DFT results

With PBE, for the best-conducting or the mean polarisation, we obtain for Li5Hg2Bi5 (space group P4mm) (wavelength: 633, thickness: 10) a lowest plasmon energy for the electric field along the most conductive direction or averaged over directions of 11.31 eV.
Calculations on CsVTeO6 (space group C2) with DFT-r2SCAN yield a static dielectric constant ε0 of 28.
Calculations on InGaSeS (space group P-3m1) with rev-vdW-DF2 yield a total magnetic moment per atom of 0.0 μB per atom.
When NaTaO3 (orthorhombic perovskite, Pnma) is measured, the formation enthalpy is -1378 kJ/mol (powder, 298 K, oxide melt solution calorimetry with thermochemical cycle). Calculations on NaTaO3 (space group R-3) with DFT-r2SCAN yield a heat of formation of -2.9 eV atom⁻¹.
With r2SCAN, averaged at 300 K, we obtain for KSn2Ta3O10 (space group P4/mmm) a direction-averaged hole mass of 0.65 m_0.
With r2SCAN+rVV10, we obtain for Pd2HgP2S2 (space group P21/c) a ρ of 6.14 g/cm³, an energy relative to competing phases of 82 meV per atom and a cohesive energy per atom of 3.62 eV atom⁻¹.
With DFT-r2SCAN, we obtain for LaNiCd2 (space group Cmcm) an atomic volume of 22 Å3/atom.
With DFT-r2SCAN, we obtain for TiMoRu2As2 (space group R3m) (remark: without LO-TO splitting) a highest-frequency Γ mode without LO–TO splitting of 280 cm⁻¹.